Calculations on an orthorhombic (Pca2_1) Hf0.5Zr0.5O2(111) ferroelectric capacitor with W-terminated WN(0001) electrodes at zero bias (t_FE = 6 cation layers, ordered alloy, WN (NiAs type) strained to match the FE, single domain, abrupt electrode/FE interfaces, P = 0 for cubic fluorite) with TASK on r²SCAN+rVV10 geometries (remark: not checked against measurements) yield an internal electric field along the film normal (positive along the polarization) of 4.6 MV/cm.
Calculations on a surface Si atom (bonded to 3 Co and 3 Si, and to F of the adsorbate; 0.1 Å below the adsorbate-free surface's top heavy atom; one of 2 alike) beside reacted NF3 (split into N (on Co and Si) and 3 × F (on Si)) on clean Si-Co-Si trilayer-terminated CoSi2(111) (adsorbate coverage of 0.91 per nm²) with r²SCAN ΔSCF on r²SCAN+rVV10 geometries (remark: its lab check passed, but had no case like this; other products may be lower) yield a Si 2p3/2 core-level binding energy relative to E_F (calibrated against one experimental peak) of 99.92 eV, a Si 2p3/2 CLS relative to the substrate component of 0.53 eV, an initial-state part of BE(Si 2p3/2) − BE(substrate Si 2p3/2) of 0.36 eV and a final-state (screening) contribution to the Si 2p3/2 binding energy shift from the substrate line of 0.17 eV.
Calculations on the band of the N-Si stretch of SiH3 bonded to N (mixed with the Si-N stretch of NH bonded to two Si; one mode per cell) at the reacting site after the step N-H* + SiH3(NiPr2) → N-SiH3* + HNiPr2 on β-Si3N4(0001) with 6.0 NH2 and 6.0 NH per nm² (1.5 nm² cell) with rev-vdW-DF2 (remark: the product may have lower forms) yield an average length of the bonds undergoing the stretching vibration of 1.720 Å.
Calculations on B32 lithium aluminide with DFT-PBEsol yield a length of lattice vector a of 6.319 Å. Measurements on LiAl (Fd-3m) find a = 6.369 Å (300 K).
With LAK on r²SCAN geometries, we obtain for a Zn atom (bonded to 4 O; 3.05 Å from the defect) at an O vacancy holding one H (charge +1; as H on metal; the missing O was bonded to 3 In and 1 Zn; nearest metals In at 2.1 Å, In at 2.3 Å, In at 2.4 Å, Zn at 2.4 Å and Zn at 3.0 Å) in am-InGaZnO4 (remark: such values missed their lab check; a learned potential made the glass) a C_Q(⁶⁷Zn) of -15.3 MHz.
Calculations on gaseous Zr(NMe2)(OH)3 (name: (dimethylamido)trihydroxozirconium) with ωB97M-V//ωB97X-D3(BJ) (remark: not checked against measurements) yield a vertical ionisation energy (VIE) of 8.02 eV and an AIE of 7.33 eV.
With r²SCAN+rVV10, we obtain for a freestanding ZrO2 membrane with (001) faces and 6 cation layers, derived from the polar oIII polymorph (Pca2_1) (polar axis c, with 1 × (O added as a peroxide) on each face per 27 Å² cell, faces named by its polarization as cut) (remark: not checked against measurements; the film left that phase as it relaxed, and what it became depends on the search) a cation layer 1 effective coordination number (layers numbered from the +P face) of 5.9, a cation layer 2 effective coordination number (layers numbered from the +P face) of 6.4, a cation layer 3 effective coordination number (layers numbered from the +P face) of 6.5, a cation layer 4 effective coordination number (layers numbered from the +P face) of 6.5, a cation layer 5 effective coordination number (layers numbered from the +P face) of 6.4 and a cation layer 6 effective coordination number (layers numbered from the +P face) of 5.7.
Calculations on Sr3Al2Ge2 (Immm) (relaxed using the r2SCAN functional, a the shortest axis and c the longest) with r²SCAN + SOC yield a ballistic conductance per unit area across the (001) plane of 0.0454 ×10¹⁵ S/m², a ballistic conductance per unit area across the (100) plane of 0.232 ×10¹⁵ S/m², a ballistic conductance per unit area across the (010) plane of 0.176 ×10¹⁵ S/m², a ballistic conductance per unit area across the (110) plane of 0.223 ×10¹⁵ S/m², a ballistic conductance per unit area across the (101) plane of 0.227 ×10¹⁵ S/m² and a ballistic conductance per unit area across the (011) plane of 0.172 ×10¹⁵ S/m².
With DFT-r2SCAN, we obtain for wurtzite ZnO with Mg on 16.7% of the cation sites ((0001) film at +1% biaxial strain, one quasi-random Zn40Mg8O48 cell, uniform polarization reversal through the layered hexagonal structure) a ½ΔP on switching, c-axis component of 79.1 μC/cm2.
Calculations on MoOI3 on Si-precovered Mo(110) (14.3 Si/nm²) (periodic surface cell of 1.12 square nanometres) with optB88-vdW//rev-vdW-DF2 (remark: the same calculation in rev-vdW-DF2 missed its lab check on clean surfaces) yield a surface binding energy of the adsorbate, E_b (negative if bound) of -3.09 eV.
Calculations on HfF4 adsorbed on dried amorphous SiO2, with strained, exposed Si and 1.4 free OH per nm² (coverage 0.69 per nm², reacted: split into HfF2 (on O) and 2 × F (on Si), 2 Hf-F bonds opened) with r²SCAN+rVV10 (remark: this method missed its lab check; one small patch, and a learned potential made the glass; the surface is metastable, as it has a lower form; other products may be lower) yield a reactive adsorption energy E_ads vs. gas-phase adsorbate (more negative = stronger binding) of -4.75 eV.
Calculations on a native O interstitial (O_i) in hexagonal lanthanum oxide (charge -1, spin 1/2, about C2h symmetry, nucleus: La with 7 O at 2.35 to 2.72 Å, 4.82 Å from the atom with the most spin, mean of 2 alike) with DFT-HSE06 (remark: this charge is never the stable one) yield a net spin within the atom's Voronoi cell of 0.006 electrons, a spin-up minus spin-down s occupation in the atom's PAW sphere of 0.001 electrons, a spin-up minus spin-down p occupation in the atom's PAW sphere of 0.003 electrons, a d-orbital spin population in the atom's PAW sphere of 0.002 electrons and a f-electron spin density integrated over the atomic PAW sphere of 0.001 electrons.
With LAK, we obtain for ZrPt (Cmcm) (r2SCAN structure, axes a < c < b) (remark: the lattice has imaginary phonons at 295 K in one or more functionals) a ballistic conductance per unit area across the (001) plane of 0.344 ×10¹⁵ S/m², a ballistic conductance per unit area across the (100) plane of 0.495 ×10¹⁵ S/m², a ballistic conductance per unit area across the (010) plane of 0.359 ×10¹⁵ S/m², a ballistic conductance per unit area across the (110) plane of 0.487 ×10¹⁵ S/m², a ballistic conductance per unit area across the (101) plane of 0.472 ×10¹⁵ S/m² and a ballistic conductance per unit area across the (011) plane of 0.341 ×10¹⁵ S/m².
Calculations on interstitial Co (Co_i) diffusion in ordered Hf0.5Zr0.5O2 (Pc) (an ordered alloy, path: the lowest for long-range travel along one line, charge +3) with DFT-r2SCAN (remark: a change of spin could lower the barrier; a rival form or path lies close; the supercell may bias an open shell's anisotropy; not checked against measurements) yield an energy barrier to migration with the cell volume changed hydrostatically by -1.5% of 3.148 eV, an energy barrier to migration with the cell volume changed hydrostatically by +1.5% of 3.143 eV, a migration energy at -2% biaxial strain in the (001) plane of 3.223 eV, a migration energy at +2% biaxial strain in the (001) plane of 3.157 eV, a diffusion barrier under uniaxial [100] loading, strain -1% of 3.153 eV and a diffusion barrier under uniaxial [100] loading, strain +1% of 3.147 eV.
With rev-vdW-DF2, we obtain for an ordered monolayer of the thiol C12H10S (R-SH → RS* + ½ H2, R = biphenyl-4-yl) on pristine TiN(100) (2-molecule cell, 3.2 molecules/nm²) (remark: this kind of calculation missed its lab check; such changes were mostly too negative) a work function change upon coating of 0.84 eV.
With r²SCAN-D4//ωB97X-D3(BJ), we obtain for the gas-phase dissociation Mg(EtCp) → Mg + EtCp (remark: not checked against measurements) a D_0 of 2.00 eV.